Eu3CrC3 (P6_3/m) was studied in PBE+U, where its cell parameter a equals 7.868 Å and its lattice constant c equals 5.332 Å.

Within PBE+D3(BJ), ordered Ba0.5Ca0.5H2 (Pmn2_1) (on the lattice of SrCaH4) is found to have a theoretical bandgap energy of 2.0 eV.

AlB3N4 (Imm2) (at 6 GPa) was studied in rev-vdW-DF2, where its volume per atom equals 9 Å3/atom.

ordered In0.5Ga0.5N (Cm) (+0.8% uniaxial strain along [100]) was studied in PBE+D3(BJ), where its theoretical bandgap energy equals 0.3 eV. As measured, In0.5Ga0.5N (alloy, wurtzite, P63mc) has a band gap of 1.75 eV (film, 295 K, optical absorption).

Within PET-OMat-S (machine-learned potential), VTiSi4 (Amm2) is found to have a lowest optical-branch frequency at the BZ center (negative for an imaginary mode) of 174.5 cm^-1.

ZnCd5Te6 (P31m) (-1% biaxial strain in the (0001) plane) was studied in DFT-r2SCAN, where its volume per atom equals 34 Å3/atom.

ordered PbS0.6Te0.4 (I4/mmm) was studied in PET-MAD-S 1.6 (machine-learned potential), where its heat of formation equals -0.6 eV atom⁻¹.

Cd5Se4Te (I-4m2) was studied in DFT-r2SCAN, where its theoretical bandgap energy equals 0.8 eV. As measured, CdSe0.8Te0.2 (alloy, P63mc) has a band gap of 1.56 eV (film, optical absorption).